Computed values

Nb₂TaMo₆ (space group #12), -1.5% uniaxial strain along [100] by MS2 -> density of states within about 0.2 eV of the Fermi energy 0.497 states/eV per atom
HfZrTi6Mn4 (space group I4/mmm), at 20 GPa by DFT-HSE06 (remark: doubtful: the average over energy may be far from the value at the Fermi level itself, and can even change the other way) -> density of states within about 0.4 eV of the Fermi energy 0.582 states/eV per atom
Al₄W₅ (space group #164) by DFT-r2SCAN -> density of states within about 0.2 eV of the Fermi energy 0.727 states/eV per atom
Hf₄NbC₅ (space group #87) by DFT-PBEsol -> formation energy from the elements -0.95 eV atom⁻¹
Ta₈Co₃NiAl₁₂ (space group #166), at 2.5 GPa by DFT-r2SCAN -> average volume per atom 14.4 A^3/atom
PbMnWO₆ (space group #149) by WC (remark: doubtful: it includes the strain energy of another functional's geometry) -> formation energy from the elements -1.84 eV atom⁻¹
fct FePt by HSE03 -> total magnetic moment per atom 1.80 μ_B/atom; vs experiment: net moment 1.7 μB/atom
SnHg₂ZnTe₄ (space group #160) by PET-MAD-S 1.6 (machine-learned potential) (remark: without LO-TO splitting) -> highest-frequency Γ mode without LO–TO splitting 152 1/cm